Simulation summary

LiTbTe2 (space group P-3m1) | r2SCAN+rVV10 | heat of formation: -1.5 eV/atom
Pd2TbGe (space group No. 62) | r2SCAN | heat of formation: -1.0 eV/atom
Pu2Na2O7 (space group No. 11) | r2SCAN+U | heat of formation: -2.6 eV/atom
Hf4NS5 (space group No. 12) | r2SCAN | heat of formation: -1.7 eV/atom
C11H15N5O3S (space group No. 4) | r2SCAN+rVV10 | heat of formation: -0.2 eV/atom
MgAgLiBr4 (space group No. 74) | r2SCAN+rVV10 | heat of formation: -1.3 eV/atom
Bi3SnBa2 (space group No. 62) | r2SCAN+rVV10 | heat of formation: -0.8 eV/atom
GaZn2Rh4Zr (space group No. 123) | r2SCAN | heat of formation: -0.8 eV/atom
Al2Zn2Ag5 (space group No. 2) | r2SCAN | heat of formation: 0.0 eV/atom
AcMg3Cs2F12 (space group No. 166) | r2SCAN | heat of formation: -3.5 eV/atom
MnBi2LiO6 (space group No. 146) | r2SCAN+U | heat of formation: -1.6 eV/atom
SnBeRb2Te4 (space group No. 70) | r2SCAN+rVV10 | heat of formation: -0.7 eV/atom
C4H12Cl4S2Sn (space group No. 14) | r2SCAN+rVV10 | heat of formation: -0.4 eV/atom
W2Fe2Ca3O12 (space group No. 160) | r2SCAN+U | heat of formation: -2.5 eV/atom
PrK2IO6 (space group No. 225) | r2SCAN | heat of formation: -1.8 eV/atom
C18H2BrClF10 (space group P-1) | r2SCAN+rVV10 | heat of formation: -0.6 eV/atom
C14H26AuF6N10Ni2O4P (space group P-1) | r2SCAN+rVV10 | heat of formation: -0.5 eV/atom
Tl4TeSe4 (space group C2/m) | r2SCAN+rVV10 | heat of formation: -0.3 eV/atom
C12H28Cd3N30O2 (space group No. 5) | r2SCAN+rVV10 | heat of formation: -0.2 eV/atom
LiTaO3 (space group Cmcm) | r2SCAN | heat of formation: -2.9 eV/atom [expt.: LiTaO3 (rhombohedral, R3c): formation enthalpy = -1416 kJ/mol, or -2.935 eV/atom (powder, 298 K, oxide melt solution calorimetry with thermochemical cycle)]
AgICl (space group No. 12) | r2SCAN+rVV10 | heat of formation: -0.4 eV/atom
CsRb4CuSb2 (space group R-3m) | r2SCAN+rVV10 | heat of formation: -0.5 eV/atom
Ga2Fe2YB (space group No. 123) | r2SCAN | heat of formation: -0.4 eV/atom
BaNi2Ga9 (space group P6/mmm) | r2SCAN | heat of formation: -0.3 eV/atom